DFT results

| Compound | Space group | observed | Theory | Remark | Theoretical band gap Eg [eV] |
|---|---|---|---|---|---|
| Bi10Te3 | R-3m | - | r2SCAN+rVV10 | - | 0.00 |
| ordered Li3Ta0.5Nb0.5Te4 | P-4m2 | - | hybrid DFT (HSE06) | - | 2.26 |
| Pb2PoTe | R-3m | - | hybrid DFT (HSE06) | - | 0.89 |
| ZnAlSbTe | Pmn21 | - | hybrid DFT (HSE06) | - | 2.11 |
| Bi2WO6 | C2/m | - | hybrid DFT (HSE06) | - | 3.15 |
| Sc2O2S | P63/mmc | - | hybrid DFT (HSE06) | - | 3.18 |
| AgMg2AlSe4 | I-42m | - | an optimally tuned hybrid with spin-orbit coupling | - | 3.75 |
| Sr2CdBr6 | P21/c | - | hybrid DFT (HSE06) | - | 4.67 |
| Cu2CdCl4 | P-42m | - | hybrid DFT (HSE06) | - | 2.52 |
| Ba5Bi3O11 | Amm2 | - | DFT (r2SCAN) | - | 0.00 |
| beta-SeO2 | Pmc21 | - | DD-r2SCANH with spin-orbit coupling | - | 6.22 |
| Ti5NbC3 | C2/m | - | r2SCAN+rVV10 | - | 0.00 |
| Zn3WN4 | Pmn21 | band gap 4.0 eV (powder, diffuse reflectance) | hybrid DFT (HSE06) | - | 3.85 |
| Ba3Sn2 | P4/mbm | - | hybrid DFT (HSE06) | - | 0.00 |
| Sr6ScGa(BO3)6 | R-3 | - | DD-RSH-CAM with spin-orbit coupling | - | 8.74 |
| Sr3Fe2O5 | Immm | - | hybrid DFT (HSE06) | - | 2.06 |
| Te2BrCl | C2/m | - | hybrid DFT (HSE06) | - | 1.44 |
| ScVO2(SO3)2 | P21/c | - | hybrid DFT (HSE06) | - | 3.55 |
| ZrNbC2 | C2/m | - | DFT (r2SCAN) | - | 0.00 |
| MnV2O5 | Cmcm | - | DFT (r2SCAN) | - | 0.52 |
| MnSc2O4 | Fd-3m | - | hybrid DFT (HSE06) | - | 4.39 |
| BaAg4Te3 | Cmcm | - | hybrid DFT (HSE06) | - | 0.86 |
| ordered CuBSe1.5S0.5 | C2 | - | hybrid DFT (HSE06) | - | 2.36 |
| ZrV3O9 | C2/c | - | hybrid DFT (HSE06) | - | 1.15 |
| Mg4Se3S | R3m | - | G0W0 with spin-orbit coupling | - | 4.58 |
| LaDyO3 | Pnma | - | hybrid DFT (HSE06) | 4f levels left out | 6.31 |
| diaspore-type ScO(OH) | - | - | hybrid DFT (HSE06) | - | 6.54 |
| TmAgSe2 | P212121 | - | hybrid DFT (HSE06) | 4f levels left out | 2.05 |
| ScGaO3 | C2/m | - | HSEsol | - | 5.37 |
| monoclinic AgSbS2 | C2/c | band gap 1.7 eV (miargyrite) | r2SCAN+rVV10 | - | 1.47 |
| HfS2 | Pnma | HfS2 (P-3m1): band gap 1.9 eV | DD-RSH-CAM with spin-orbit coupling | - | 1.22 |
| BaSrZnWO6 | I-4 | BaSrZnWO6 (Fm-3m): band gap 3.5 eV (powder, 295 K, diffuse reflectance) | hybrid DFT (HSE06) | - | 4.57 |